TlNbF6 (Fm-3m), no spin by r2SCAN+U => heat of formation -3.1 eV atom⁻¹
SiB2O5 (I-4) by r2SCAN => net magnetic moment μ 0.0 μ_B/atom
BaPt2B2 (Fddd) by r2SCAN => net magnetic moment μ 0.0 μ_B/atom
Ta3W6As (P4/nmm) by r2SCAN => net magnetic moment μ 0.0 μ_B/atom
KAg2PS4 (I-42m) by DD-r2SCANH with spin-orbit coupling => theoretical energy gap 2.8 eV; vs measured: optical gap 2.92 eV (at an unstated temperature, from a Tauc plot)
CsAs4O6F (C2/m) by r2SCAN+rVV10 => heat of formation -1.6 eV atom⁻¹
Co2O3 (C2/m) by r2SCAN+rVV10 => theoretical energy gap 0.4 eV; vs measured: Co2O3 (phase not stated): band gap 1.8 eV (approximate value)
Cs2PdS2 (Immm) by r2SCAN+rVV10 => heat of formation -1.1 eV atom⁻¹